First-principles data

formula, space group, case, method, result, expt.
PdNa2Cl6, R-3, -, HSE06, theoretical lowest direct bandgap 2.72 eV, -
Y2POF, P-3m1, -, r2SCAN+rVV10, calculated density 4.73 g/cc; energy above the convex hull of competing phases 147 meV/atom; cohesive energy (E_coh) 6.36 eV atom⁻¹, -
Mo2P3, P-6m2, -, "r2SCAN, quasi-harmonic to first order", "r²SCAN orientation-averaged coefficient of linear thermal expansion at 300 K 4.8 ×10⁻⁶ K⁻¹; average linear thermal expansion coefficient from 300 to 1000 K calculated with r2SCAN 5.5 ×10⁻⁶ K⁻¹; Grüneisen γ (300 K, r²SCAN) 1.09; isochoric temperature derivative of pressure at 300 K from r2SCAN 2.41 MPa/K", -
MoTi4Sb, P4/mmm, -, r2SCAN, calculated density 6.58 g/cc; cohesive energy (E_coh) 4.70 eV atom⁻¹; DOS at EF 1.125 per eV per atom, -
SnK2As2, Ibam, temperature: 300, "Boltzmann equation in PET-MAD, on a structure that the potential relaxed and DFT didn't", "relative coherence contribution to the lattice thermal conductivity at 300 K (BTE, machine-learned potential) 21 %; τ_4ph⁻¹/τ_tot⁻¹ for heat-carrying phonons at T = 300 K (machine-learned potential, Boltzmann equation) 23 %; Λ50 at 300 K (phonon BTE, MLIP) 6.9 nm", -
InAcN2, P6_3/mmc, -, r2SCAN, magnetic moment 0.00 μ_B/atom, -
Cs2SnGe3O9, P63/m, -, r2SCAN+rVV10, calculated density 5.17 g/cc; energy above the convex hull of competing phases -36 meV/atom; cohesive energy (E_coh) 4.85 eV atom⁻¹, -
BeSrF4, P2_1/c, -, r2SCAN, ε_elec from r2SCAN 2.07, -
HgCs4C16, P-3m1, "wavelength: 633, thickness: 10", "PBEsol, from the optical spectrum", Drude plasma frequency 2.73 eV, -
θ-Al2O3, -, -, HSE06, theoretical lowest direct bandgap 6.91 eV; calculated density 3.62 g/cc; energy above the convex hull of competing phases 20 meV/atom, "density = 3600 kg/m³ (θ, approximate value); Al2O3 (sapphire, R-3c): band gap = 9.25 eV"
Sr2As, I4/mmm, -, PBEsol, magnetic moment 0.00 μ_B/atom, -
RhAsS, Pca2_1, -, HSE06, theoretical lowest direct bandgap 2.31 eV, -
LiSCN, Cmcm, -, "r2SCAN, of the electrons alone, at long wavelengths", optical anisotropy Δn 0.325; refr. index 1.680, -
PbRhZr, P-62m, -, r2SCAN+rVV10, magnetic moment 0.00 μ_B/atom, -
Bi3Ac4Po, I4/mmm, -, linear response in PBEsol, dimensionless e-ph coupling constant 0.20, -
Co2LaB2, I4/mmm, -, r2SCAN, calculated density 7.01 g/cc; energy above the convex hull of competing phases -64 meV/atom; cohesive energy (E_coh) 5.59 eV atom⁻¹; DOS at EF 0.40 per eV per atom, -
BaBeGeO4, Cm, -, "r2SCAN, of the electrons alone, at long wavelengths", refr. index 1.732; optical anisotropy Δn 0.028, -
MnNi3O4, Cmmm, -, HSE06, magnetic moment 0.00 μ_B/atom, -
LiClF2, R-3m, -, r2SCAN+rVV10, formation energy -1.77 eV atom⁻¹, -
CaLaPd, Pnma, -, r2SCAN, magnetic moment 0.00 μ_B/atom, -
ReMoO6, Fm-3m, -, r2SCAN, formation energy -1.89 eV atom⁻¹, -
CsSnF3, R3m, -, r2SCAN, average volume per atom 22.9 A^3/atom, "CsSnF3 (P21/c): volume = 22.72 Å³/atom (296 K, diffraction)"
Bi2PdRuTh2, P-4m2, -, r2SCAN+rVV10, formation energy -0.75 eV atom⁻¹, -
PbSr3O4, Fmm2, -, HSE06, theoretical E_gap 3.38 eV, -